First-principles data

hexagonal caesium manganese bromide (CsMnBr$_{3}$) (P6$_{3}$/mmc, No. 194) / revTPSS / lattice constant a 7.740 Å / lattice constant c 6.449 Å; vs expt.: a = 7.618, c = 6.519 Å (diffraction)
Re2C (P63/mmc) / HSE06 hybrid DFT / lattice constant a 2.834 Å / lattice constant c 9.788 Å; vs expt.: a = 2.842, c = 9.858 Å (powder XRD)
TaMn$_{2}$ Laves phase / DFT (PBE) / lattice constant a 4.808 Å; vs expt.: a = 4.87, c = 7.95 Å (C14)
orthorhombic molybdenum hemicarbide (Mo$_{2}$C) (Pbcn, No. 60) / vdW-DF-cx / lattice constant a 4.711 Å / lattice constant b 6.025 Å / lattice constant c 5.193 Å; vs expt.: a = 4.733, b = 6.029, c = 5.205 Å (orthorhombic beta phase, 300 K, Pbcn setting, powder XRD, on the paper's own axes)
antifluorite Mg2Sn (Fm-3m) / HSEsol / lattice constant a 6.720 Å; vs expt.: a = 6.765 Å (antifluorite, 298 K)
monoclinic barium samarium titanium oxide BaSm$_{2}$Ti$_{4}$O$_{12}$ (Pm, No. 6) / revPBE+D3 / lattice constant a 12.192 Å / lattice constant b 7.619 Å / lattice constant c 22.503 Å / cell angle β 90.37 degrees
face-centered cubic iridium / LAK / lattice constant a 3.875 Å; vs expt.: a = 3.839 Å (fcc, synthetic)
hcp elemental cadmium / OFR2 / lattice constant a 2.934 Å / lattice constant c 5.713 Å; vs expt.: a = 2.973, c = 5.605 Å (hcp, 293 K)
CoP (Pnma) / BEEF-vdW / lattice constant a 5.085 Å / lattice constant b 3.268 Å / lattice constant c 5.557 Å; vs expt.: a = 5.08, b = 3.28, c = 5.59 Å (powder X-ray diffraction, on the paper's own axes)
rhombohedral thallium bismuth ditelluride (TlBiTe$_{2}$) (R$\bar{3}$m, No. 166) / r²SCAN0 / lattice constant a 4.527 Å / lattice constant c 23.926 Å; vs expt.: a = 4.526, c = 23.116 Å (CsCl2I type)
monoclinic WO2 (P21/c) / revPBE+D3 / lattice constant a 5.583 Å / lattice constant b 4.925 Å / lattice constant c 5.680 Å / cell angle β 120.77 degrees; vs expt.: a = 4.86, c = 2.77 Å (distorted rutile, rutile-type subcell of distorted form, on the paper's own axes)
A15 V3Ga (Pm-3n) / BLYP / lattice constant a 4.838 Å; vs expt.: a = 4.815 Å (Cr3Si type (A15))
CsCl-type TiFe / OFR2 / lattice constant a 2.926 Å; vs expt.: a = 2.978 Å (bcc, 298 K)
orthorhombic cesium yttrium mercury selenide CsYHgSe$_{3}$ (Cmcm, No. 63) / HSE06 hybrid DFT / lattice constant a 4.274 Å / lattice constant b 16.272 Å / lattice constant c 11.121 Å; vs expt.: a = 4.223, b = 15.839, c = 10.997 Å (153 K, diffraction, on the paper's own axes)
CsErZnTe3 (Cmcm) / AM05 / lattice constant a 4.343 Å / lattice constant b 17.195 Å / lattice constant c 11.477 Å; vs expt.: a = 4.36, b = 16.706, c = 11.534 Å (153 K, diffraction, on the paper's own axes)
orthorhombic barium yttrium zinc oxide BaY$_{2}$ZnO$_{5}$ (Pnma, No. 62) / HSEsol / lattice constant a 12.201 Å / lattice constant b 5.647 Å / lattice constant c 7.004 Å; vs expt.: a = 7.07, b = 12.337, c = 5.709 Å (orthorhombic green phase (BaY2CuO5 type), (Pbnm setting, x-ray powder Rietveld refinement, on the paper's own axes)
defect chalcopyrite zinc gallium sulfide (I$\bar{4}$, No. 82) / r2SCAN meta-GGA / lattice constant a 5.311 Å / lattice constant c 10.399 Å; vs expt.: a = 5.274, c = 10.44 Å (defect chalcopyrite, 298 K, structure uncertain)
cubic cesium hexabromostannate(IV) / BLYP / lattice constant a 11.662 Å; vs expt.: a = 10.79 Å (J1_1 (K2PtCl6 type), diffraction)
Heusler LiPd2Ge (Fm-3m) / PBE0 / lattice constant a 6.019 Å; vs expt.: a = 6.008 Å (Heusler L21, 300 K, powder XRD)
orthorhombic potassium silver vanadium sulfide K$_{2}$AgVS$_{4}$ (Fddd, No. 70) / r2SCAN meta-GGA / lattice constant a 5.798 Å / lattice constant b 13.025 Å / lattice constant c 22.303 Å; vs expt.: a = 5.807, b = 12.939, c = 22.296 Å (diffraction, on the paper's own axes)
C14 HfAl$_{2}$ / LAK / lattice constant a 5.257 Å / lattice constant c 8.700 Å; vs expt.: a = 5.244 Å (MgZn2 type (C14))
pyrite-type zinc disulfide / HSEsol / lattice constant a 5.892 Å; vs expt.: a = 5.954 Å (pyrite, synthesized under high pressure)
FeSi-type PdGa / PBE+D3 / lattice constant a 4.893 Å; vs expt.: a = 4.88 Å (FeSi type (B20))
TiNiSb (F-43m) / HSE06 hybrid DFT / lattice constant a 5.930 Å; vs expt.: a = 5.872 Å (diffraction)
orthorhombic potassium triniobate (KNb$_{3}$O$_{8}$) (Cmcm, No. 63) / B3LYP / lattice constant a 3.806 Å / lattice constant b 21.667 Å / lattice constant c 9.072 Å; vs expt.: a = 3.799, b = 21.16, c = 8.903 Å (diffraction, on the paper's own axes)
m-lithium zirconium oxide / r2SCAN meta-GGA / lattice constant a 5.364 Å / lattice constant b 9.035 Å / lattice constant c 5.391 Å / cell angle β 111.92 degrees; vs expt.: a = 5.422, b = 9.022, c = 5.419 Å (neutron powder diffraction, on the paper's own axes)
SnF4 (I4/mmm) / RPBE (remark: it relaxed far from the starting structure) / lattice constant a 4.209 Å / lattice constant c 10.880 Å; vs expt.: a = 4.048, c = 7.93 Å (SnF4 type)
K2PdSe10 (Pbam) / r2SCAN meta-GGA / lattice constant a 8.474 Å / lattice constant b 16.719 Å / lattice constant c 11.189 Å
cubic ScCo$_{2}$ intermetallic (Fd$\bar{3}$m, No. 227) / rVV10 / lattice constant a 6.909 Å; vs expt.: a = 6.928 Å (MgCu2 type)
Pb4Ga4GeS12 (P-421c) / AM05 / lattice constant a 12.788 Å / lattice constant c 6.151 Å; vs expt.: a = 12.673, c = 6.128 Å
orthorhombic chromium monoboride / rev-vdW-DF2 / lattice constant a 2.915 Å / lattice constant b 7.815 Å / lattice constant c 2.905 Å; vs expt.: a = 2.978, b = 7.87, c = 2.935 Å (on the paper's own axes)
cubic cobalt iron silicide Co$_{2}$FeSi (Fm$\bar{3}$m, No. 225) / DFT-LDA / lattice constant a 5.484 Å; vs expt.: a = 5.66 Å (full-Heusler L2_1)